First-principles data

orthorhombic Sn4Sr [Cmcm] | r²SCAN | computed VBM–CBM gap 0.0 eV; vs measured: band gap = 0 eV (a metal, no gap)
BaInTaO5, (110) film, about 11 Å thick (on the ordered crystal's own axes), with Pb for the outermost Ba | WC | computed VBM–CBM gap 2.7 eV
monoclinic Ca2O7V2(110) surface [C2/m], 16.7 Å thick | HISS | computed VBM–CBM gap 5.6 eV; vs measured: bulk Ca2O7V2 (P-1): band gap = 2.67 eV (powder, UV-visible absorption edge)
orthorhombic CdS4Zn3(100) surface [Pmn2_1], 9.6 Å thick | LDA | computed VBM–CBM gap 2.4 eV; vs measured: Cd0.25Zn0.75S (alloy, P63mc): band gap = 3.2 eV (film, optical absorption)
monoclinic O7SrTi3 [P2_1/m] | r²SCAN0 | computed VBM–CBM gap 5.0 eV
monoclinic CaCd2P3Sr [Cm] | PBEsol+D3(BJ) | computed VBM–CBM gap 0.4 eV
orthorhombic CuS2Y(001) surface [P2_12_12_1], 12.4 Å thick | PBEsol | computed VBM–CBM gap 1.0 eV
trigonal AsCNbTi(11-20) surface [P-3m1], 8.1 Å thick | HSE06 | computed VBM–CBM gap 0.0 eV
orthorhombic CsKS2 [Imm2] | TASK | computed VBM–CBM gap 3.2 eV
monoclinic CdI4V [C2/m] | HSE12s | computed VBM–CBM gap 2.7 eV
orthorhombic BaNi2Zn3 [Cmcm] | r²SCAN | computed VBM–CBM gap 0.0 eV
trigonal BaMg2NO8P [P3] | HSE06 | computed VBM–CBM gap 6.4 eV
Ti3Te [Pm-3m], (111) surface, 14.1 Å film | r²SCAN | computed VBM–CBM gap 0.0 eV
tetragonal CoNi4Pd3(100) surface [I4/mmm], 3.7 Å thick | PBEsol+SOC | computed VBM–CBM gap 0.0 eV
cubic Be6NiO8 [Fm-3m] | WC | computed VBM–CBM gap 1.7 eV
Fe2Pt, (001)-oriented film, around 11 angstroms thick, outermost iron swapped out for cobalt | HSE06 | computed VBM–CBM gap 0.0 eV
Na5InS4 [P21/m], (100) surface, 13.4 Å film | HSE06 | computed VBM–CBM gap 2.9 eV
tetragonal HoMn2Si2 [I4/mmm] | LDA | computed VBM–CBM gap 0.0 eV
orthorhombic IrMo2ReTa4 [Pmmm] | HSE06 | computed VBM–CBM gap 0.0 eV
Ge6NbTi2, (001)-oriented film, thickness ≈ 14 Å, indexed as {0001} in the underlying hexagonal cell | HSE06 | computed VBM–CBM gap 0.0 eV
hexagonal Cu2Hf3PdZn3 [P-62m] | MS-PBEl | computed VBM–CBM gap 0.0 eV
rhombohedral NbNi3(0001) surface [R-3m], 19.2 Å thick | r²SCAN+rVV10 | computed VBM–CBM gap 0.0 eV
tI32-BaGe3 | HSE06 | computed VBM–CBM gap 0.0 eV; vs measured: band gap = 0 eV (a metal, no gap)
tetragonal Bi2SnZn(110) surface [I-42d], 4.6 Å thick | HSE12s | computed VBM–CBM gap 0.7 eV
orthorhombic I5KNa4 [Immm] | HSE12 | computed VBM–CBM gap 4.9 eV
TiMn2O6 [P-31m], (10-10) surface, 8.3 Å film | PBEsol (remark: not the ground state) | computed VBM–CBM gap 0.0 eV
monoclinic N6TiY5(010) surface [C2/m], 5.0 Å thick | PBEsol | computed VBM–CBM gap 0.0 eV
tetragonal AlLuNY2 [P4/mmm] | PBEsol | computed VBM–CBM gap 0.0 eV
Ag4AuIn, (100)-oriented film, ~13 Å thick, indexed on the ordered crystal's axes, outermost Ag replaced by Pd | HSE06 | computed VBM–CBM gap 0.0 eV
monoclinic Cu2S5Sb2 [C2/m] | HSE06+D3(BJ) | computed VBM–CBM gap 0.0 eV
tetragonal Cu3Ni [P4/mmm] | HSE06 | computed VBM–CBM gap 0.0 eV; vs measured: Cu0.75Ni0.25 (alloy, Fm-3m): band gap = 0 eV (metallic, no gap)
orthorhombic CrIr [Cmmm] | HSE06 | computed VBM–CBM gap 0.0 eV